Simulation summary

## TlCoF₄ (space group No. 127)
r2SCAN+U results
cell volume per atom: 14.9 A^3/atom

## Cs₃TaS₄ (space group No. 217)
DFT (r2SCAN) results
cell volume per atom: 37.7 A^3/atom
lab value: Cs3TaS4 (Pnma): volume = 35.46 Å³/atom (153 K, diffraction)

## PbZnTeO₆ (space group No. 102)
r2SCAN+rVV10 results
cell volume per atom: 12.0 A^3/atom

## MnP-type PdSi (space group Pnma)
DFT (r2SCAN) results
cell volume per atom: 14.8 A^3/atom
lab value: volume = 14.51 Å³/atom (diffraction)